Computed values

Pt8Te (I4/mmm), (001) surface, 7.9 Å film by DFT (PBEsol) → calculated band gap 0.00 eV
Ti3Se4(110) (C2/m), 16.6 Å slab by HSE06 hybrid DFT → calculated band gap 0.00 eV [lab value: bulk Ti3Se4 (C2/m): band gap = 0 eV (metallic, no gap)]